{"formula": "Fe2BP3O12", "sg": "P6_3/m", "xc": "PBE", "enthalpy of formation [eV per atom]": -1.96}
{"formula": "dolomite CaMg(CO3)2", "sg": "R-3", "xc": "BEEF-vdW, Reuss's bound, as under hydrostatic pressure", "K0 [GPa]": 80, "experiment": "bulk modulus 94.9 GPa (dolomite, ordered, single crystal, ultrasonic)"}
{"formula": "RbPSe6", "sg": "Pca2_1", "case": "lattice parameters and atomic positions from r2SCAN+rVV10", "xc": "mTASK", "calculated bandgap [eV]": 2.71}
{"formula": "alpha-BiNbO4", "xc": "PBEsol", "remark": "of the electrons alone, at long wavelengths", "refractive index": 2.50, "n_max − n_min": 0.118}
{"formula": "HoN", "sg": "Fm-3m", "case": "on the r2SCAN structure", "xc": "TASK", "remark": "4f levels left out", "calculated minimum vertical gap between the valence and conduction bands [eV]": 1.47, "experiment": "HoN (Fm-3m): smallest direct gap 1.48 eV (film, optical spectroscopy)"}
{"formula": "hexagonal Mn5Si3", "xc": "AM05", "unit-cell parameter a [Å]": 6.667, "length of lattice vector c [Å]": 4.539, "experiment": "a = 6.91, c = 4.814 Å (Mn5Si3 type)"}
{"formula": "CaZn2P2", "sg": "P-3m1", "case": "at the r²SCAN equilibrium geometry", "xc": "PBEsol with ACBN0's U's", "calculated bandgap [eV]": 1.43}
{"formula": "Li2WO3(TeO3)", "sg": "P2_1/c", "xc": "r2SCAN+D4", "unit-cell parameter a [Å]": 5.373, "b lattice parameter [Å]": 12.869, "length of lattice vector c [Å]": 8.475, "β [deg]": 124.90}
{"formula": "full-Heusler Mn2VGa", "xc": "vdW-DF2", "enthalpy of formation [eV per atom]": -0.12}
{"formula": "pyrite-type RhSe2", "sg": "Pa-3", "xc": "r²SCAN", "cell volume per atom [Å³ per atom]": 18.4, "experiment": "volume 17.84 Å³/atom (diffraction)"}
{"formula": "C14 TiCr2", "sg": "P63/mmc", "xc": "rVV10", "K0 [GPa]": 199, "experiment": "bulk modulus 159 GPa (C14)"}
{"formula": "monoclinic Ag3VO4", "xc": "vdW-DF3-opt2", "cell volume per atom [Å³ per atom]": 14.4, "experiment": "volume 14.55 Å³/atom (153 K, diffraction)"}